{"formula": "orthorhombic Ca2CrFeO5", "sg": "Pmc2_1, orthorhombic", "xc": "r2SCAN+U", "formation energy ΔEcp relative to the most competing phases [meV/atom]": 35}
{"formula": "rhombohedral C2InSbZr3", "sg": "R3m, rhombohedral", "xc": "DFT-PBEsol", "modulus of rigidity (G) [GPa]": 74, "Young's modulus (Y) [GPa]": 186}
{"formula": "orthorhombic CoFe2Nb2Si", "sg": "Cmcm, orthorhombic", "case": "(0 1 0) face", "xc": "DFT-r2SCAN", "specific surface energy [J/m²]": 2.84}
{"formula": "tetragonal AsBe4Li4Sb3", "sg": "I-42m, tetragonal", "xc": "DFT-r2SCAN", "bulk modulus [GPa]": 61}
{"formula": "monoclinic C2Hf2Ti", "sg": "C2/m, monoclinic", "xc": "DFT-r2SCAN", "crystallographic density Dx [g/cm^3]": 10.16, "formation energy ΔEcp relative to the most competing phases [meV/atom]": 50, "cohesive energy of the solid [eV/atom]": 7.40, "total density of states (TDOS) at EF [per eV per atom]": 0.33}
{"formula": "Ti5Sn4", "sg": "P63/mcm", "xc": "DFT-r2SCAN", "bulk modulus [GPa]": 112}
{"formula": "monoclinic HfLu7O24V8", "sg": "Pm, monoclinic", "xc": "DFT-r2SCAN", "remark": "the magnetic order is undecided", "maximum local magnetic moment [μ_B]": 1.63, "magnetisation μ0M [T]": 0.01, "modulus of the electron spin polarization P(EF) [%]": 21, "magnetic energy difference ΔE = E_other − EFM (lowest-energy other order) [meV per magnetic atom]": -6}
{"formula": "tetragonal Se4SiZn2", "sg": "I-4, tetragonal", "xc": "r2SCAN+rVV10", "cell volume per atom [Å^3/atom]": 22.8}
{"formula": "chalcopyrite-type zinc germanium phosphide", "observed": "density = 4.175 g/cm³ (chalcopyrite)", "xc": "DFT-r2SCAN", "crystallographic density Dx [g/cm^3]": 4.17, "formation energy ΔEcp relative to the most competing phases [meV/atom]": -40, "cohesive energy of the solid [eV/atom]": 3.32}
{"formula": "HfGaAl2", "sg": "I4/mmm", "xc": "DFT-r2SCAN", "formation energy per atom [eV/atom]": -0.45}
{"formula": "monoclinic Ca2Pb4S7Sr", "sg": "C2/m, monoclinic", "xc": "DD-RSH-CAM with spin-orbit coupling", "theoretical DD-RSH-CAM direct–fundamental gap difference Eg,dir − Eg [eV]": 0.06}
{"formula": "hexagonal As5C6Hf10", "sg": "P-6m2, hexagonal", "xc": "DFT-r2SCAN", "total magnetic moment per atom [μB per atom]": 0.00}
{"formula": "monoclinic Ag2Al3Au4Ga3O12", "sg": "P2/m, monoclinic", "xc": "DFT-HSE06", "formation energy per atom [eV/atom]": -1.60}
{"formula": "tetragonal KNbO6Te", "sg": "P4_1, tetragonal", "xc": "DFT-r2SCAN", "cell volume per atom [Å^3/atom]": 15.2}
{"formula": "tetragonal Cu2GeTe4Tl", "sg": "I-42m, tetragonal", "xc": "r2SCAN+rVV10", "modulus of rigidity (G) [GPa]": 10, "Young's modulus (Y) [GPa]": 28}
{"formula": "Eu2B2O5", "sg": "P21/c", "case": "(21-1) surface", "xc": "DFT-r2SCAN", "remark": "perhaps lowered by a distortion", "specific surface energy [J/m²]": 0.39}
{"formula": "Hf3NbSi4As4", "sg": "Pmma", "xc": "DFT-r2SCAN", "total magnetic moment per atom [μB per atom]": 0.00}
{"formula": "tetragonal Bi2O3 (bismuth oxide)", "sg": "P-4, tetragonal", "observed": "Bi2O3 (P-421c): volume = 16.88 Å³/atom (diffraction)", "xc": "r2SCAN+D4", "cell volume per atom [Å^3/atom]": 17.1}
{"formula": "monoclinic Al5Ga3O16Zn4", "sg": "P2, monoclinic", "case": "gold interstitial (Au_i)", "xc": "the study of a defect (r2SCAN, against HSE06's band edges)", "defect formation energy at mid-gap under the most favorable growth conditions [eV]": 6.14, "interstitial incorporation energy of gold from its elemental phase, with the Fermi level at the centre of the band gap [eV]": 6.14}
{"formula": "Pr4PdO7", "sg": "C2/m", "xc": "r2SCAN+rVV10", "cell volume per atom [Å^3/atom]": 14.9}
{"formula": "monoclinic Ca3Pb2SnTe6", "sg": "C2/m, monoclinic", "xc": "r2SCAN+rVV10", "formation energy per atom [eV/atom]": -1.14}
{"formula": "triclinic Gd2Ge2O7 (gadolinium pyrogermanate)", "sg": "P1, triclinic", "xc": "DFT-r2SCAN", "remark": "the magnetic order is undecided", "total magnetic moment per atom [μB per atom]": 0.00}
{"formula": "hexagonal ZrN (zirconium nitride)", "sg": "P6_3/mmc, hexagonal", "observed": "ZrN (Fm-3m): volume = 11.99 Å³/atom (diffraction)", "xc": "DFT-r2SCAN", "cell volume per atom [Å^3/atom]": 12.1}
{"formula": "Ba2YBiO6", "sg": "R-3", "observed": "Ba2YBiO6 (Fm-3m): volume = 15.73 Å³/atom (diffraction)", "xc": "DFT-HSE06", "cell volume per atom [Å^3/atom]": 15.7}